Formula  Symmetry  Case  lab value  Functional  Remark  Result
Fe2GaC  P-6m2  (10-10) plane strained biaxially by -1%  -  PBEsol  -  c-axis lattice parameter 11.67 angstrom; calculated density 7.865 g/cm³; mean nearest-neighbour (NN) spacing 2.056 angstrom; shortest Ga–neighbor distance in the first coordination shell 2.547 angstrom; distance from gallium to the furthest atom in its first coordination sphere 2.858 angstrom; lattice strain perpendicular to the (10-10) planes 1.115 %
Sc2ZrTiCo4  P4/mmm  (100) plane strained biaxially by +2.4%  -  r2SCAN  doubtful  c-axis lattice parameter 6.402 angstrom; calculated density 6.160 g/cm³; mean nearest-neighbour (NN) spacing 2.677 angstrom; shortest Ti–neighbor distance in the first coordination shell 2.653 angstrom; distance from titanium to the furthest atom in its first coordination sphere 2.735 angstrom; lattice strain perpendicular to the (100) planes -1.544 %
Li2SnF6  P321  (10-10) plane strained biaxially by +2%  -  r2SCAN  -  c-axis lattice parameter 4.728 angstrom; calculated density 3.931 g/cm³; mean nearest-neighbour (NN) spacing 1.965 angstrom; shortest Sn–neighbor distance in the first coordination shell 1.967 angstrom; distance from tin to the furthest atom in its first coordination sphere 1.982 angstrom; lattice strain perpendicular to the (10-10) planes -1.426 %
KAg3F6  Cmmm  -  -  r2SCAN  doubtful  c-axis lattice parameter 3.584 angstrom
Au2CuGa4  C2/m  at 1 GPa  -  PBEsol  doubtful  c-axis lattice parameter 5.572 angstrom; calculated density 10.29 g/cm³
Mg3HgZnS5  R3m  +0.5% biaxial strain in the (11-20) plane  -  HSE06  -  c-axis lattice parameter 49.32 angstrom; calculated density 3.627 g/cm³; mean nearest-neighbour (NN) spacing 2.435 angstrom; shortest Mg–neighbor distance in the first coordination shell 2.443 angstrom; distance from magnesium to the furthest atom in its first coordination sphere 2.460 angstrom; lattice strain perpendicular to the (11-20) planes -0.431 %
HfVO4  I4_1md  +1.5% [100] uniaxial strain  -  r2SCAN  -  c-axis lattice parameter 6.054 angstrom; calculated density 7.224 g/cm³; mean nearest-neighbour (NN) spacing 1.939 angstrom; shortest V–neighbor distance in the first coordination shell 1.904 angstrom; distance from vanadium to the furthest atom in its first coordination sphere 2.043 angstrom; strain averaged over the two transverse directions -0.185 %
Sn2GeSi  R-3m  +2.4% biaxial strain in the (11-20) plane  -  r2SCAN  -  c-axis lattice parameter 43.40 angstrom; calculated density 4.846 g/cm³; mean nearest-neighbour (NN) spacing 2.633 angstrom; shortest Sn–neighbor distance in the first coordination shell 2.651 angstrom; distance from tin to the furthest atom in its first coordination sphere 2.769 angstrom; lattice strain perpendicular to the (11-20) planes -1.457 %
ZnSeO4  I4_1/a  -0.75% [100] uniaxial strain  -  r2SCAN+D3(BJ)  doubtful: two programs disagree under rev-vdW-DF2  c-axis lattice parameter 13.76 angstrom
Mg4RhPd2Ag  R-3m  (11-20) plane strained biaxially by +1.5%  -  r2SCAN  -  c-axis lattice parameter 22.28 angstrom; calculated density 6.686 g/cm³; mean nearest-neighbour (NN) spacing 2.703 angstrom; shortest Ag–neighbor distance in the first coordination shell 2.773 angstrom; distance from silver to the furthest atom in its first coordination sphere 3.209 angstrom; lattice strain perpendicular to the (11-20) planes -1.257 %
TiVN2  R-3m  +1.2% [11-20] uniaxial strain  -  r2SCAN  -  c-axis lattice parameter 14.35 angstrom; calculated density 5.766 g/cm³; mean nearest-neighbour (NN) spacing 2.079 angstrom; shortest Ti–neighbor distance in the first coordination shell 2.088 angstrom; distance from titanium to the furthest atom in its first coordination sphere 2.100 angstrom; strain averaged over the two transverse directions -0.304 %
La3CuZrS7  P63  +2.4% biaxial strain in the (10-10) plane  -  HSE06  -  c-axis lattice parameter 6.830 angstrom; calculated density 4.520 g/cm³; mean nearest-neighbour (NN) spacing 2.473 angstrom; shortest Zr–neighbor distance in the first coordination shell 2.394 angstrom; distance from zirconium to the furthest atom in its first coordination sphere 2.487 angstrom; lattice strain perpendicular to the (10-10) planes -3.038 %
ordered Sn0.125Ge0.125Si0.75  I-4  (100) plane strained biaxially by -1.2%  -  HSE06  -  c-axis lattice parameter 11.04 angstrom; calculated density 3.462 g/cm³; mean nearest-neighbour (NN) spacing 2.375 angstrom; shortest Sn–neighbor distance in the first coordination shell 2.548 angstrom; distance from tin to the furthest atom in its first coordination sphere 2.548 angstrom; lattice strain perpendicular to the (100) planes 0.907 %
KCd2BO3F2  R32  -  -  PBEsol  doubtful  c-axis lattice parameter 23.00 angstrom
TiAl3-type VPt3  -  (100) plane strained biaxially by +0.75%  unstrained VPt3 (I4/mmm): a = 3.861, c = 7.824 Å (diffraction)  r2SCAN  -  c-axis lattice parameter 7.971 angstrom; calculated density 17.77 g/cm³; mean nearest-neighbour (NN) spacing 2.731 angstrom; shortest Pt–neighbor distance in the first coordination shell 2.731 angstrom; distance from platinum to the furthest atom in its first coordination sphere 2.791 angstrom; lattice strain perpendicular to the (100) planes -0.825 %
TlTaF6  R-3m  -  -  HSE06  doubtful: two programs disagree under PBEsol  c-axis lattice parameter 16.08 angstrom
SnSSe  P6_3mc  (0001) plane strained biaxially by +1%  -  r2SCAN+D3(BJ)  doubtful: two programs disagree under rev-vdW-DF2  c-axis lattice parameter 12.13 angstrom; lattice strain perpendicular to the (0001) planes -0.716 %
MoMnAs  P4/nmm  +3% [100] uniaxial strain  -  PBEsol  -  c-axis lattice parameter 6.336 angstrom; calculated density 8.289 g/cm³; mean nearest-neighbour (NN) spacing 2.508 angstrom; shortest Mn–neighbor distance in the first coordination shell 2.450 angstrom; distance from manganese to the furthest atom in its first coordination sphere 2.809 angstrom; strain averaged over the two transverse directions -1.273 %
H4GeNI3  R3  -  -  HSE06+D3  doubtful: two programs disagree under rev-vdW-DF2  c-axis lattice parameter 11.97 angstrom; mean I-site bond distance (CN = 2) 2.710 angstrom
HgMg4S5  I-4  +3% uniaxial strain along [110]  -  HSE06  -  c-axis lattice parameter 5.606 angstrom; calculated density 3.251 g/cm³; mean nearest-neighbour (NN) spacing 2.462 angstrom; shortest Hg–neighbor distance in the first coordination shell 2.572 angstrom; distance from mercury to the furthest atom in its first coordination sphere 2.575 angstrom; strain averaged over the two transverse directions -1.115 %
TaTiNb4Ge4  P4/m  (110) plane strained biaxially by +2.25%  -  r2SCAN  -  c-axis lattice parameter 3.644 angstrom; calculated density 8.708 g/cm³; mean nearest-neighbour (NN) spacing 2.606 angstrom; shortest Ti–neighbor distance in the first coordination shell 2.597 angstrom; distance from titanium to the furthest atom in its first coordination sphere 2.664 angstrom; lattice strain perpendicular to the (110) planes -1.557 %
Ga4Al3P6As  R3m  (10-10) plane strained biaxially by -1%  -  r2SCAN  -  c-axis lattice parameter 65.89 angstrom; calculated density 3.611 g/cm³; mean nearest-neighbour (NN) spacing 2.352 angstrom; shortest As–neighbor distance in the first coordination shell 2.395 angstrom; distance from arsenic to the furthest atom in its first coordination sphere 2.431 angstrom; lattice strain perpendicular to the (10-10) planes 0.603 %
BeO  P42/mnm  +2% biaxial strain in the (100) plane  unstrained BeO (tetragonal, rutile-like, P42/mnm): c = 2.74 Å (high-temperature phase, above 2050-2150 C); unstrained BeO (β, tetragonal, P42/mnm): density = 2.69 g/cm³ (theoretical density, high-temperature phase)  HSE06  -  c-axis lattice parameter 2.733 angstrom; calculated density 2.855 g/cm³; mean nearest-neighbour (NN) spacing 1.633 angstrom; shortest O–neighbor distance in the first coordination shell 1.633 angstrom; distance from oxygen to the furthest atom in its first coordination sphere 1.689 angstrom; lattice strain perpendicular to the (100) planes -1.380 %
GaB5P6  P3m1  (10-10) plane strained biaxially by -1.5%  -  r2SCAN  -  c-axis lattice parameter 16.33 angstrom; calculated density 3.413 g/cm³; mean nearest-neighbour (NN) spacing 1.978 angstrom; shortest B–neighbor distance in the first coordination shell 1.937 angstrom; distance from boron to the furthest atom in its first coordination sphere 2.001 angstrom; lattice strain perpendicular to the (10-10) planes 0.503 %